With r²SCAN+rVV10, we obtain for Cr1 Mo1 S4 (P$\bar{6}$m2) ((0001) biaxial strain, ε = -1.2%) a volume per atom of 17 Å³ per atom. With PBE+D3, we obtain for C7 Sn1 (P$\bar{6}$m2) a DOS near E$_F$ (about ±0.2 eV) of 0.079 states/eV per atom. When BN (P63/mmc) at ambient pressure is measured, the volume is 9.04 Å³/atom (diffraction). With DFT-LDA, we obtain for h-BN (P63/mmc) (at 0.5 GPa) a volume per atom of 9 Å³ per atom. With DFT-LDA, we obtain for Ni1 Pd3 Te4 (R3m) a volume per atom of 21 Å³ per atom. Calculations on Ga2AlBAs4 (Pm) (+1.5% uniaxial strain along [100]) with MS2 yield a directionally averaged hole effective mass (harmonic mean) of 0.168 m_0. Experimentally, unstrained Ni1 O1 (bunsenite, Fm-3m) has a density of 6.7 g/cm³ (synthetic). Calculations on Ni1 O1 (Fm$\bar{3}$m) ((001) biaxial strain, ε = -0.75%) with rev-vdW-DF2 (remark: not the ground state) yield a mass density of 7.000 g cm⁻³, a mean nearest-neighbor separation of 2.060 Å, a minimum first-shell coordination distance d$_{min}$ of Ni of 2.060 Å, a longest Ni–neighbour distance in the first coordination sphere of 2.087 Å and a strain along the (001) plane normal of 0.503 %. Experiment gives unstrained Rb2KInF6 (Fm-3m) a volume of 18.78 Å³/atom (298 K, diffraction). With GGA-PBEsol, we obtain for Rb2KInF6 (Fm-3m) (+2.4% biaxial strain in the (001) plane) a volume per atom of 20 Å³ per atom. Calculations on Co6 Ge6 Mg1 (P6/mmm) (uniaxial [11$\bar{2}$0] strain of +3.6%, laterally clamped) with r²SCAN yield a DOS near E$_F$ (about ±0.4 eV) of 0.482 states/eV per atom, an E$_{strain}$ of 14.11 meV per atom and a σ$_{uniaxial}$ (tensile > 0) of 9.605 GPa. With r²SCAN, we obtain for rock-salt TiN (uniaxial [111] strain of +1.5%, laterally clamped) a DOS near E$_F$ (about ±0.2 eV) of 0.422 states/eV per atom and a ⟨v$_F$⟩ of 7.087 10⁵ m/s. With GGA-PBE, we obtain for an isolated sheet of Co1 Mo1 S2 Se2 (uniaxial strain ε$_{yy}$ = +1.5%, y in-plane and ⊥ shortest lattice vector) a net spin moment of 0.2 μ_B/atom. Experimentally, unstrained HfO2 (monoclinic, P21/c) has a smallest direct gap of 5.61 eV (powder, 300 K, diffuse reflectance). With GW (G0W0@LDA), we obtain for tetragonal HfO$_2$ (uniaxial [100] strain of +3%, laterally clamped) a calculated lowest direct bandgap of 6.372 eV. Calculations on Ba2 O6 Pb1 Ru1 (P4/mmm) (under uniaxial strain of +1.2% in the [100] direction) with SevenNet-0 (machine-learned potential) yield an E$_{strain}$ of 0.990 meV per atom and a σ$_{uniaxial}$ (tensile > 0) of 1.715 GPa. Calculations on Pb1 Zn1 (P$\bar{6}$m2) with PBE+D3(BJ)+SOC yield a volume per atom of 24 Å³ per atom. With PET-OMat-S (machine-learned potential), we obtain for wurtzite BeTe ((0001) biaxial strain, ε = -0.75%) a volume per atom of 22 Å³ per atom. With GGA-PBEsol, we obtain for Cu2 Ga1 In1 O4 (C2/m) an electron band mass of 0.46 m_0. Calculations on Fe1 La2 Ru1 Si2 (P$\bar{4}$m2) with GGA-PBEsol yield an E$_{form}$ of -0.7 eV/atom. With GGA-PBEsol, we obtain for ordered Sn$_{0.25}$Ge$_{0.75}$S (C2/m) an E$_{form}$ of -0.3 eV/atom. Calculations on Ga4 S1 Se1 Te2 (P3m1) ((0001) biaxial strain, ε = +1.2%) with PBEsol0 (remark: doubtful: the step to a band edge, which was taken from another method's bands, may not hold here) yield a calculated lowest direct bandgap of 1.141 eV. With r²SCAN, we obtain for Au3 Hf1 (R$\bar{3}$m) a volume per atom of 18 Å³ per atom. With RPBE, we obtain for Al4 Nb1 Ni2 Ta1 (Cm) a volume per atom of 15 Å³ per atom. Calculations on cubic LaAlO3 (Pm-3m) (+1.12% shear strain between [001] and [110]) with GGA-PBE yield a mean nearest-neighbor separation of 2.062 Å, a minimum first-shell coordination distance d$_{min}$ of O of 1.906 Å and a longest O–neighbour distance in the first coordination sphere of 1.906 Å. Calculations on As1 B2 Sb1 (P3m1) ((0001) biaxial strain, ε = -2.4%) with GGA-PBEsol (remark: without LO-TO splitting) yield an ω$_{max}$(Γ) of 695 1/cm. With PET-OMAD-S (machine-learned potential), we obtain for hexagonal CdSe ((11$\bar{2}$0) biaxial strain, ε = +1.6%) an E$_{strain}$ of 3.027 meV per atom and an avg. in-plane stress (+ = tension) of 1.113 GPa. With PET-OMAD-S+D3(BJ) (machine-learned potential), we obtain for Al1 B3 N4 (Pmm2) (external pressure of 8 GPa) a volume per atom of 8 Å³ per atom. With GGA-PBE, we obtain for cubic BaZrO$_3$ (Pm$\bar{3}$m) (keeping the SrZrO$_3$ lattice) a minimum optical phonon frequency ω$_{min}$ at the Γ point (imaginary modes negative) of 117.4 1/cm. With PET-MAD-S 1.6+D3(BJ) (machine-learned potential), we obtain for ordered Cd$_{0.5}$Hg$_{0.5}$S (P3m1) (P3m1 configuration, 17% heteroatomic pairs) an energy difference ΔE with respect to the P3m1 arrangement having 33% dissimilar-atom pairs of -0.555 meV per atom. Calculations on L11 PtCu (R$\bar{3}$m) with GGA-PBE yield a DOS near E$_F$ (about ±0.2 eV) of 0.415 states/eV per atom and a ⟨v$_F$⟩ of 7.601 10⁵ m/s. With B3PW91, we obtain for ordered CdSe$_{0.5}$Te$_{0.5}$ (R3m) a calculated E$_{gap}$ of 1.1 eV. Experiment gives Al1 N1 (P63mc) at ambient pressure an electronic permittivity of 4.6. Calculations on Al1 N1 (Fm$\bar{3}$m) (external pressure of 3 GPa) with PW91 yield a mean electronic dielectric constant ε$_∞$ of 5.096. Calculations on Ba1 Hf2 O6 Sn1 (P4/mmm) with r²SCAN yield an electron band mass of 0.82 m_0. With r²SCAN+rVV10+SOC, we obtain for Ni1 Pd1 Si2 (P2$_1$) (external pressure of 12 GPa) a total DOS at the Fermi energy of 0.220 states/eV per atom. With r²SCAN+SOC, we obtain for Bi1 Li1 O2 (R$\bar{3}$m) an electron band mass of 0.40 m_0.